First-principles data

DFT (r2SCAN) predicts that Ni2SiTa3 (#227) has a bulk modulus of 220 GPa.
DFT (r2SCAN) predicts that Cr6O11(01-1) (#2) has a work function of 5.56 eV.
DFT (r2SCAN) gives AlHfTi(11-20) (#194) a surface energy of 2.02 J/m2.
Boltzmann equation in r2SCAN gives SrZrTeO6 (P312) a share of the lattice thermal conductivity that is tunnelling between modes at 300 K by the Boltzmann equation in r2SCAN of 2.96 %, a ratio of the best direction's lattice thermal conductivity to the worst's at 300 K by the Boltzmann equation in r2SCAN of 1.76, a lattice thermal conductivity in its worst direction at 300 K by the Boltzmann equation in r2SCAN of 3.43 W/(m K), a mean width of the phonons, as a share of their frequency, in r2SCAN at 300 K of 1.5 % and a mean lattice thermal conductivity at 300 K by the Boltzmann equation in r2SCAN of 5.18 W/(m K).
r2SCAN+rVV10 gives the (010) facet of lead tetraborate (PbB4O7) (#31) a surface energy of 1.02 J/m2.
DFT (r2SCAN) gives YTOS (Y2Ti2O5S2) (#139) a shear modulus of 67 GPa and a Young's modulus of 175 GPa.
DFT (r2SCAN) predicts that B3Mn2 (#63) has a density of 5.77 g/cm³, an energy above competing phases of 34 meV/atom, a cohesive energy of 5.34 eV/atom and a states at Fermi level of 0.43 per eV per atom.
r2SCAN+rVV10 predicts that γ-C2S has a magnetic moment of 0.00 μB/atom.
hybrid DFT (HSE06) predicts that GaIn7O12 (#15) has a calculated band gap of 2.66 eV.
G0W0@r2SCAN gives Ca2InN (#63) a lifetime of electrons at 2 eV by G0W0 of 10.8 fs, an inelastic mean free path of electrons at 2 eV by G0W0 of 4.5 nm, an inelastic mean free path of electrons at 5 eV by G0W0 of 0.9 nm, a lifetime of holes at 2 eV by G0W0 of 2.0 fs and an inelastic mean free path of holes at 2 eV by G0W0 of 0.58 nm.
r2SCAN+U predicts that MnNaO6WY (#4) has a largest atomic moment of 4.16 μB, a magnetisation of 0.00 T and a lead of parallel spins over the best other order of -4 meV per magnetic atom.
DFT (r2SCAN) gives copper disulfide (CuS2) (#58) a bulk modulus of 87 GPa. In experiments on CuS2 (Pa-3), the bulk modulus is 99 GPa (powder, synchrotron X-ray diffraction in a diamond anvil cell to 29.6 GPa).